First-principles data

[HSE06] AlGa2Sr (space group #62), (001)-oriented surface, film 17.2 angstroms in thickness (remark: doubtful: it includes the strain energy of another functional's geometry): surface energy = 0.8 J/m2
[PBEsol] MgO (space group Fm-3m), Pt substituting for Mg, 1 in 27: net spin moment of the cell = 2 μB, largest spin moment on one atom = 1.206 μB
[PBEsol] GaIn4Te3Se2 (space group #160): formation energy = -0.3 eV/atom
[MACE-MPA-0 (machine-learned potential)] ordered Mg0.25Zn0.75O (space group #139), neutral oxygen vacancy (next to 2 Mg and 4 Zn), 40 atoms per supercell, pure elements as reference: formation energy = 5.3 eV
[PBEsol] RuSc6P2 (space group #189): density of states within about 0.2 eV of the Fermi level = 1.150 states/eV per atom, shear modulus (Hill average) = 44.23 GPa, Young's modulus (Hill average) = 115.1 GPa, elastic constant C11 = 148.0 GPa, elastic constant C12 = 87.81 GPa, elastic constant C13 = 67.01 GPa
[B1WC] VFrTe2 (space group #15), cesium at the francium position, with 25% cesium: net spin moment of the cell = 8 μB, largest spin moment on one atom = 2.074 μB
[PBEsol] Hg2Cu4Si2Te5S3 (space group #1): volume = 24 Å³/atom
[LDA] CuSn3O4, phosphorus at the oxygen position (next to 4 Sn) in a sheet, 1 in every 16 substituted: density of states within about 0.4 eV of the Fermi level = 0.391 states/eV per atom
[vdW-DF2] SnZn5La2 (space group #11), neutral lanthanum interstitial, 32 atoms per supercell, pure elements as reference (remark: doubtful: it includes the strain energy of another functional's geometry): formation energy = 2.2 eV
[HSE06] GaZnRhIr (space group #216), (110)-oriented surface, film 8.5 angstroms in thickness: work function = 4.8 eV
[r2SCAN] InAgMg2Ba (space group #107), neutral indium vacancy, 45-atom supercell: density of states within about 0.4 eV of the Fermi level = 0.644 states/eV per atom
[HSE06] ordered CdS0.8Se0.2 (space group #166), (11-20)-oriented surface, film 5.8 angstroms in thickness (remark: doubtful: it includes the strain energy of another functional's geometry): surface energy = 0.8 J/m2
[HISS] GaSr3O (space group #221): density of states within about 0.4 eV of the Fermi level = 0.538 states/eV per atom
[mBEEF] NiCo (space group #12): density of states within about 0.2 eV of the Fermi level = 0.867 states/eV per atom, mean Fermi velocity = 3.370 10⁵ m/s, spin polarisation near the Fermi level = -70.86 %, largest spin moment on one atom = 1.892 μB; vs lab value: NiCo (alloy, Fm-3m): ordered moment = 1.8 μB (for Co, neutron diffuse scattering)
[optPBE-vdW] Ag2GeSbS4 (space group #31), (110)-oriented surface, film 10.3 angstroms in thickness: electron affinity = 3.7 eV
[mTASK] AuAlS2 (space group P42/m), (101) surface, 12.5 Å film: theoretical smallest direct gap = 3.813 eV
[r2SCAN] ordered Si0.5Ge0.5 (space group #8), (010)-oriented surface, H-terminated 3.9 Å slab: ionization energy = 5.1 eV
[PBEsol+SOC] NpAs2 (space group #129), (100)-oriented surface, film 3.9 angstroms in thickness: net magnetic moment = 0.9 μB/atom
[BLYP] AuCu5Sn6 (space group P-31m), (11-20) surface, 10.8 Å film: work function = 3.8 eV
[r2SCAN] Ti2C (space group #141), magnesium at the titanium position, 1 in every 16 substituted: lattice constant a = 6.112 Å, lattice constant c = 8.633 Å, mean distance from the doped site to its 3 nearest neighbours = 2.253 Å, change in volume per atom = 0.685 %
[HSE06] GaInS3 (space group #9): median energy of the optical transitions = 7.151 eV
[LDA] Cu2VS4 (space group P-42m) (remark: doubtful: it includes the strain energy of another functional's geometry): formation energy = -0.6 eV/atom
[WC] BeCu2I4 (space group I-42m), (101) surface, 21.0 Å film: ionization energy = 5.3 eV
[r2SCAN] Sr5CaSeTe5 (space group Cm): hole mass (harmonic mean over directions) = 0.392 m_e, energy of mixing from Sr6SeTe5 and Ca6SeTe5 in the C2/m structure = 6.765 meV/atom